Computed values

At the r²SCAN+rVV10 level, zincochromite (zinc chromite) shows a bulk modulus B of 205 GPa. Measurements on it find a bulk modulus of 183.1 GPa (spinel). According to RPBE, LuCo3B2 (space group No. 191) has a magnetic moment of 0.00 μ_B/atom. According to LDA, Reuss's bound, as under hydrostatic pressure, Y-124 (space group No. 65) has a bulk modulus B of 131 GPa. In experiments on it, the bulk modulus is 120 GPa (adiabatic). At the BEEF-vdW level, spinel ZnSc2S4 shows an E_f of -1.64 eV atom⁻¹. According to DFT-LDA, NaNO2 (space group Imm2) has a lattice constant a of 3.384 Å, a b of 5.308 Å and a c-axis length of 5.373 Å. As measured, it has a = 3.642, b = 5.375, c = 5.653 Å (diffraction, on the paper's own axes). According to HSEsol, manganese(II) aluminate spinel has a m_spin(Mn) of 3.97 μ_B. Experimentally, it has an ordered moment of 3.3 μB (spinel, for Mn, neutron diffraction). At the AM05 level, hcp Zn (space group P63/mmc) shows a lattice constant a of 2.598 Å and a c-axis length of 4.866 Å. Experiment gives it a = 2.665, c = 4.947 Å (hcp, 298 K). According to r²SCAN, zirconium triselenide (space group No. 11) has a volume per atom of 25.0 Å3/atom. In the lab, ZrSe3 (P21/m) shows a volume of 23.89 Å³/atom (diffraction). According to rev-vdW-DF2, Heusler Rh2MnGe (space group Fm-3m) (remark: in its own antiferromagnetic order) has a magnetic moment of 0.00 μ_B/atom. Measurements on it find a saturation moment per atom of 1.07 μB (L2_1). At the r²SCANh level, Sn4As3 (space group R-3m) (remark: without LO-TO splitting) shows a maximum zone-center phonon frequency (no LO-TO splitting) of 178 cm^-1. Experiment gives Sn4As3 (R3m) a highest zone-centre phonon of 178 cm⁻¹ (single crystal, polarized Raman). According to GGA-PBE, Y2Mo4O15 (space group No. 14) has a volume per atom of 16.8 Å3/atom. As measured, it has a volume of 15.79 Å³/atom (293 K, diffraction). According to LAK, rock-salt lanthanum monophosphide has a volume per atom of 28.9 Å3/atom. Experimentally, it has a volume of 27.18 Å³/atom (diffraction). According to OFR2, rock-salt SrSe (space group Fm-3m) has a bulk modulus B of 48 GPa. When it is measured, the bulk modulus is 46.7 GPa (298 K, isothermal). At the vdW-DF3-opt2 level, stannite copper cadmium tin selenide shows a volume per atom of 24.8 Å3/atom. As measured, Cu2CdSnSe4 (I-42m) has a volume of 24.26 Å³/atom (diffraction). According to HSE, CaZn2N2 (space group No. 164) has a lattice constant a of 3.448 Å and a c-axis length of 5.987 Å. Experiment gives it a = 3.464, c = 6.01 Å (powder X-ray diffraction). According to PBE+D3, cubic strontium dichloride (remark: without LO-TO splitting) has a maximum zone-center phonon frequency (no LO-TO splitting) of 182 cm^-1.